First-principles data

NbWMo$_{2}$ (P4/mmm, #123)
functional: GGA-PBEsol
mean atomic volume: 15.9 Å³/atom

Ga$_{3}$AlPBi$_{3}$ (Pmm2, #25)
functional: GGA-PBEsol
K$_{0}$: 49 GPa

HfSnO$_{4}$ (Cmmm, #65), (001) biaxial strain, ε = +0.5%
functional: HSE
computed band gap: 4.07 eV

AgAl$_{7}$ (Pmmm, #47)
functional: EAM (force field)
K$_{0}$: 86 GPa

Zr$_{2}$SnS$_{5}$Se (P3m1, #156)
functional: r2SCAN+D3(BJ)
harmonic average of the effective mass of holes over crystal directions: 0.344 m0

TiNiGe (Pnma, #62)
functional: GGA-PBEsol
K$_{0}$: 174 GPa

MgCd$_{3}$Te$_{4}$ (Pmm2, #25)
functional: HSE
computed smallest direct gap: 1.921 eV

NaAuO2 (Cmcm)
functional: r²SCAN
computed band gap: 1.48 eV

ScInZnSe$_{3}$ (Cmcm, #63)
functional: r²SCAN
remark: without LO-TO splitting
maximum zone-center phonon frequency (no LO-TO splitting): 262 cm⁻¹

lithium oxide (Pnma, #62), (001) biaxial strain, ε = -2.4%
functional: PBE0
computed smallest direct gap: 8.541 eV

Si3Ge2Sn (I-4m2), -3.6% uniaxial strain along [001]
functional: PET-MAD-S 1.6 (machine-learned potential)
lowest zone-centre optic mode frequency (negative when imaginary): 68.41 cm⁻¹
mean phonon thermal conductivity κ$_{ph}$ at a temperature of 300 K: 26.59 W/mK
lattice contribution to the thermal conductivity normal to the c axis at room temperature: 32.27 W/mK
average lattice thermal conductivity of the isotopically pure crystal at room temperature: 29.37 W/mK

SrIn$_{2}$P$_{2}$ (R-3m, #166)
functional: PET-OMat-S (machine-learned potential)
mean atomic volume: 26.9 Å³/atom
experimental value: SrIn2P2 (P63/mmc): volume 25.86 Å³/atom (90 K, diffraction)

LuCuSi (P63mc)
functional: r²SCAN
lowest zone-centre optic mode frequency (negative when imaginary): 98.48 cm⁻¹

Mg$_{3}$Zn$_{2}$S$_{3}$Se$_{2}$ (R3m, #160), under 2 GPa pressure
functional: CHGNet 0.3.0 (machine-learned potential)
mean atomic volume: 22.6 Å³/atom

Y2PtTe (R-3m)
functional: WC
computed band gap: 0.00 eV

BaSr$_{3}$Ga$_{4}$In$_{4}$ (Pm, #6)
functional: PET-OMat-S (machine-learned potential)
E$_{form}$: -0.46 eV per atom